When a neutral Al vacancy (VAl) in rhombohedral InAlS₃ (No. 161) (30-atom supercell, elemental reference states) is calculated with r2SCAN meta-GGA, the defect formation enthalpy ΔH_f is 6.40 eV.

When a monoclinic Co₄HfZrSi₄(010) slab (No. 12) (5.5 Å thick) is calculated with r²SCAN+rVV10, the vacuum work function is 4.60 eV.

We ran r2SCAN meta-GGA on Ga substituting for Ge in GeSiS4 (I-4) (1 in 5) (remark: doubtful) and found that its total spin magnetic moment of the cell is 0.955 μB.

When HfTi4N5 (I4/m) is calculated with GGA-PBE, the lowest zone-center optical phonon frequency (negative if imaginary) is 162.7 cm-1.

We ran HSE06@PBE on an ultrathin sheet of orthorhombic GeSe (2L) and found that its electron affinity (EA) is 3.35 eV. In the lab, GeSe (Pnma) shows an electron affinity of 4.27 eV (ionisation energy less the band gap).

When hexagonal ZrTiN₂ (No. 187) is calculated with rev-vdW-DF2, the D(E) averaged from about 0.4 eV below to about 0.4 eV above E_F is 0.315 states/eV per atom.

We ran r2SCAN meta-GGA on an Al-for-Co substitution (AlCo) in rhombohedral CoPtSi₄ (No. 166) (1-in-4 replacement) and found that its D(E) averaged from about 0.4 eV below to about 0.4 eV above E_F is 0.254 states/eV per atom.

When a Se-for-Br substitution (SeBr) in CdI2-type MgBr₂ (No. 164) (-0.5% biaxial strain in the (0001) plane, 1/18 doping) is calculated with PBE+D3(BJ), the cell length a is 3.795 Å, the lattice parameter c is 6.218 Å, the avg. dopant–NN distance (3 neighbors) is 2.607 Å and the relative variation of the volume per atom is -1.029 %.